Calculated properties

When Hf₂VIn [P4/mmm, No. 123] ((001) plane strained biaxially by +1%) is calculated with DFT (PBEsol) (remark: doubtful: two programs disagree under PBEsol), the k (589 nm) is 2.499.
When Pd2NiIn [P4/mmm] (on the lattice of Pd2AuIn) is calculated with MACE-MPA-0 (machine-learned potential), the K0 is 77 GPa.
We ran HSE06 hybrid DFT on K₄WO₅ [I4, No. 79] ((110) plane strained biaxially by +2%) and found that its calculated smallest direct gap is 4.649 eV, its strain energy per atom is 0.400 meV atom⁻¹ and its average in-plane stress (σxx + σyy)/2 (tensile > 0) is 0.346 GPa.
We ran rev-vdW-DF2 on SrAlGe [P6̄m2, No. 187] and found that its volume is 25.6 Å³ per atom.
In experiments on SiO2 (amorphous), the electron mass is 0.5 m_e (film, tunnelling effective mass, thermally grown thin oxide, Fowler-Nordheim tunnelling). When alpha-quartz SiO2 [P3221] (+3% shear strain between [0001] and [11-20]) is calculated with MVS (remark: doubtful: the differences between the cells may be largely numerical noise or rounding), the conduction-band effective mass is 0.52 mₑ.
As measured, unstrained BeSe (F-43m) has a band gap of 4.2 eV. When zincblende BeSe [F4̄3m, No. 216] (under biaxial strain of -3% in the (111) plane, other dimensions fixed) is calculated with GLLB-SC, the calculated band gap is 3.80 eV.
When WO3 (P21/c) is measured, the volume is 13.22 Å³/atom (diffraction). We ran CHGNet 0.3.0 (machine-learned potential) on WO3 [P-421m] and found that its volume is 14.5 Å³ per atom.
We ran DFT-LDA on Ga₃Al₃As₄Sb₂ [P3m1, No. 156] (remark: doubtful: it includes the strain energy of another functional's geometry) and found that its formation energy per atom is -0.25 eV per atom.
When Pb6CdSTe6 [R3m] (+1% biaxial strain in the (0001) plane) is calculated with DFT (PBEsol), the volume is 31.5 Å³ per atom.
We ran evGW@r²SCAN on CsCaI3 [Cmcm] and found that its calculated smallest direct gap is 6.901 eV.
We ran r2SCAN meta-GGA on SnPbGe₄Si₁₀ [Amm2, No. 38] ((010) plane strained biaxially by -0.75%) and found that its a is 7.943 Å, its cell length b is 8.026 Å, its lattice parameter c is 11.17 Å, its calculated density is 4.185 g/cc, its avg. NN distance rNN is 2.389 Å and its shortest Pb nearest-neighbour distance is 2.601 Å.
Experimentally, unstrained SiC (cubic, F-43m) has a smallest direct gap of 6.0 eV (300 K). We ran evGW0@r²SCAN on SiC [P3m1] (-2% biaxial strain in the (11-20) plane) and found that its calculated smallest direct gap is 4.007 eV.
When Nb2Ru7Co [P3m1] is calculated with HSE06 hybrid DFT, the net spin moment is 0.23 μB/atom.
We ran WC on CaCrRh₂ [P4/mmm, No. 123] (P = 3 GPa) and found that its net spin moment is 0.49 μB/atom.
When TlPbBr₃ [Pnma, No. 62] is calculated with r2SCAN meta-GGA, the volume is 33.9 Å³ per atom.
When ZnSc₂HfO₆ [P6̄m2, No. 187] is calculated with HSE06 hybrid DFT (remark: doubtful: it includes the strain energy of another functional's geometry), the formation energy per atom is -3.05 eV per atom.